Calculated properties

| crystal | symmetry | system | functional | remark | result | experiment |
|---|---|---|---|---|---|---|
| TaNb<sub>2</sub>Si<sub>3</sub>C<sub>6</sub> | P3m1 | - | PET-MAD-S 1.6 (machine-learned potential) | - | bulk modulus 203 GPa | - |
| TiNH | F-43m | - | DFT-r2SCAN | doubtful: the cell's symmetry or starting geometry may have kept it from a lower structure; without LO-TO splitting | highest zone-center phonon 1132 cm⁻¹ | - |
| V<sub>2</sub>TiSiC<sub>4</sub> | P3m1 | in the unit cell of Ta<sub>2</sub>TiSiC<sub>4</sub> | DFT-r2SCAN | - | lowest optical phonon at the zone centre (negative if imaginary) 108.1 cm⁻¹ | - |
| copper(I) tetracyanoborate | P-43m | -1.5% strain applied along the [001] axis | EV93 | - | mean electronic relative permittivity 3.177; long-wavelength refractive index (mean over directions) 1.782; birefringence (extraordinary less ordinary index) -0.017 | - |
| In<sub>3</sub>GaAlSb<sub>5</sub> | R3m | - | DFT-r2SCAN | - | lowest optical phonon at the zone centre (negative if imaginary) 28.52 cm⁻¹ | - |
| BaRhAsO6 | P312 | on the lattice of BaRhSbO6 | DFT-HSE06 | without LO-TO splitting | highest zone-center phonon 693 cm⁻¹ | - |
| LaAuSe<sub>2</sub> | C2/m | -3% equibiaxial strain in (001), other strain components zero | DFT-PBEsol | without LO-TO splitting | highest zone-center phonon 251 cm⁻¹ | - |
| Mg<sub>2</sub>AuAg | Fm-3m | initial structure: I4/mmm | PET-OMAD-S (machine-learned potential) | - | volume 17.4 Å³ per atom | - |
| InAl<sub>3</sub>Sb<sub>2</sub>As<sub>2</sub> | Cm | - | MACE-MPA-0 (machine-learned potential) | without LO-TO splitting | highest zone-center phonon 326 cm⁻¹ | - |
| AuAlSe<sub>2</sub> | Pccm | - | HSE06+D3 | - | volume 26.2 Å³ per atom | - |
| Cd<sub>3</sub>Hg<sub>2</sub>STe<sub>4</sub> | Imm2 | - | DFT-HSE06 | - | electron effective mass 0.06 electron masses | - |
| BeZnTe<sub>2</sub> | P-4m2 | uniaxially strained by +1.6% along [110], zero transverse strain | HSE12s | - | computed band gap 2.60 eV | - |
| B<sub>5</sub>P<sub>3</sub>AsSb | R3m | - | PET-OMat-S (machine-learned potential) | - | shear modulus (Hill average) 116.9 GPa; Young's modulus (Hill average) 271.1 GPa; elastic constant C11 294.7 GPa; elastic constant C12 52.38 GPa; elastic constant C13 43.10 GPa; elastic constant C33 327.5 GPa | - |
| AgMg<sub>2</sub>AlO<sub>4</sub> | I-42m | - | PET-OMat-S (machine-learned potential) | - | bulk modulus 113 GPa | - |
| 2H-indium arsenide | - | -1% strain applied along the [11-20] axis | HISS | - | computed smallest direct gap 0.842 eV; energy relative to the unstrained cell 0.793 meV/atom; uniaxial stress, positive in tension -0.925 GPa | InAs (wurtzite, P63mc): band gap 0.44 eV (nanostructure, 300 K, polarized photocurrent spectroscopy) |
| GaAl<sub>4</sub>PAs<sub>4</sub> | Imm2 | at 6 GPa | DFT-HSE06 | - | volume 21.0 Å³ per atom | - |
| Zr<sub>2</sub>Ti<sub>3</sub>VO<sub>2</sub> | Imm2 | -2.4% strain applied along the [010] axis | DFT-PBEsol | - | lowest optical phonon at the zone centre (negative if imaginary) 145.0 cm⁻¹ | - |
| RbKZrF<sub>6</sub> | P312 | - | DFT-PBEsol | - | elastic constant C33 14.31 GPa; elastic constant C44 8.16 GPa; Poisson's ratio (Hill average) 0.300; longitudinal speed of sound in a polycrystal 3.068 km/s; transverse speed of sound in a polycrystal 1.639 km/s; elastic Debye temperature 197.5 K | - |
| elpasolite Cs2NaLuBr6 | Fm-3m | - | PET-MAD-S 1.6+D3(BJ) (machine-learned potential) | - | shear modulus (Hill average) 11.15 GPa; Young's modulus (Hill average) 27.97 GPa; elastic constant C11 38.20 GPa; elastic constant C12 9.40 GPa; elastic constant C44 9.39 GPa; Poisson's ratio (Hill average) 0.255 | - |
| B2PAs | I-42d | -4.5% uniaxial strain along [110], other dimensions held | PBEsol+D3 | - | energy relative to the unstrained cell 32.65 meV/atom; uniaxial stress, positive in tension -19.10 GPa | - |
| MgCd<sub>5</sub>S<sub>6</sub> | Cm | -2.4% (010) biaxial strain | r2SCAN+rVV10 | - | volume 24.0 Å³ per atom | - |
| RuAu<sub>3</sub> | P-6m2 | - | SevenNet-0 (machine-learned potential) | - | elastic constant C44 18.50 GPa; Poisson's ratio (Hill average) 0.379; longitudinal speed of sound in a polycrystal 2.952 km/s; transverse speed of sound in a polycrystal 1.302 km/s; elastic Debye temperature 171.5 K | - |
| Ga<sub>2</sub>AlNP<sub>2</sub> | I-4m2 | -3% strain applied along the [001] axis | DFT-r2SCAN | - | energy relative to the unstrained cell 5.247 meV/atom; uniaxial stress, positive in tension -3.131 GPa | - |
| ordered Mo<sub>0.25</sub>W<sub>0.75</sub>O<sub>3</sub> | Cm | - | DFT-r2SCAN | doubtful: the cell and its end members may not have kept one structure | energy of mixing from WO3 and MoO3 in the P-421m structure 1.893 meV/atom | - |